Simulation summary

crystal  space group  case  theory  remark  result  measured
monoclinic Rb4TeSeS4  Cm  -  DFT (r2SCAN)  -  energy of formation -0.99 eV per atom  -
orthorhombic In6PSb5  Pmm2  -  DFT (r2SCAN)  -  lowest optical phonon at the zone centre (negative if imaginary) 34.04 cm⁻¹; mean lattice thermal conductivity at 300 K 9.587 W/(m K); mean lattice thermal conductivity at 300 K with a single isotope of each element 9.623 W/(m K)  -
Sn2ZrS3Se3  P3m1  at 2 GPa  DFT (LDA)  -  volume 21.8 Å³ per atom  -
rhombohedral InSb  R-3m  -  hybrid DFT (HSE06)  -  energy of formation 0.00 eV per atom  InSb (F-43m): formation enthalpy -30.5 kJ/mol (298.15 K)
tetragonal ordered Ta2Ge0.5Si0.5  I422  -  DFT (LDA)  -  theoretical band gap 0.00 eV  -
tetragonal InCuAg  I4mm  under biaxial strain of -3% in the (100) plane  WC  -  density of states within about 0.2 eV of the Fermi level 0.258 states/eV per atom; mean Fermi velocity 11.37 10⁵ m/s; energy relative to the unstrained cell 1.081 meV/atom; mean in-plane stress, positive in tension -0.529 GPa  -
antiperovskite Mn4N  -  pressure: 6 GPa  HSE03  -  lowest optical phonon at the zone centre (negative if imaginary) 209.5 cm⁻¹  -
Mg2SeTe  R3m  -  DFT (r2SCAN)  -  lowest optical phonon at the zone centre (negative if imaginary) 50.13 cm⁻¹; mean lattice thermal conductivity at 300 K 13.75 W/(m K); lattice thermal conductivity across the c axis at 300 K 14.83 W/(m K); lattice thermal conductivity along the c axis at 300 K 11.58 W/(m K); mean lattice thermal conductivity at 300 K with a single isotope of each element 14.61 W/(m K)  -
tetragonal W2GeP  P4mm  -  SOGGA11  -  volume 15.1 Å³ per atom  -
tetragonal ZrCdAg2Te4  I-42m  -  DFT (PBEsol)  without LO-TO splitting  top optical phonon 217 cm⁻¹  -
trigonal In2Cu3Ni  P-3m1  -  DFT (r2SCAN)  without LO-TO splitting  top optical phonon 198 cm⁻¹  -
K2GaBiO4  P2/m  -  MACE-MPA-0 (machine-learned potential)  -  energy of formation -1.54 eV per atom  -
tetragonal ordered Cs0.5Rb1.5S  P-4m2  -  DFT (r2SCAN)  without LO-TO splitting  top optical phonon 179 cm⁻¹  -
cubic PtFe3N  Pm-3m  -  r²SCAN+SOC  -  density of states within about 0.2 eV of the Fermi level 0.669 states/eV per atom; largest spin moment on one atom 2.832 μB; largest orbital moment on one atom, in size 0.123 μB  -
monoclinic AgMo3  P2/m  -  optB88-vdW  -  density of states within about 0.2 eV of the Fermi level 0.817 states/eV per atom; mean Fermi velocity 3.969 10⁵ m/s  -
CuAgBi  P63mc  -  vdW-DF3-opt2  -  energy of formation 0.22 eV per atom  -
rhombohedral Cu3S2  R32  -  DFT (r2SCAN)  doubtful  resistivity from phonons at 300 K (in the basal plane) 146.5 μΩ cm; resistivity from phonons at 300 K (along c) 242.8 μΩ cm; electron-phonon coupling constant λ 1.252; electrons' mean free path at 300 K 1.097 nm  -
GaAlN2  P4/mmm  at 3 GPa  DFT (r2SCAN)  -  lowest optical phonon at the zone centre (negative if imaginary) 242.0 cm⁻¹  -
monoclinic Ta2GaTiC4  P2/m  -  DFT (PBEsol)  -  lowest optical phonon at the zone centre (negative if imaginary) 52.67 cm⁻¹; electron-phonon coupling constant λ 0.587; electrons' mean free path at 300 K 5.442 nm  -
cubic Zn3V  Pm-3m  -  vdW-DF-C09  -  volume 13.2 Å³ per atom  volume 14.24 Å³/atom (diffraction)
RbMgTlF4  I4mm  -  DFT (PBEsol)  -  elastic Debye temperature 224.9 K  -
orthorhombic In5NAs4  Imm2  -  DFT (r2SCAN)  -  volume 25.4 Å³ per atom  -
AlTa3C2 MAX phase  -  +1% uniaxial deformation along [1-100]  DFT (r2SCAN)  -  volume 13.3 Å³ per atom  unstrained AlTa3C2 (P63/mmc): volume 13.18 Å³/atom (293 K, diffraction)
Sr2Sb2O2S3  C2/m  -  DD-RSH-CAM  -  theoretical band gap 1.75 eV  Sr2Sb2O2S3 (P21/c): band gap 2.44 eV (powder, diffuse reflectance)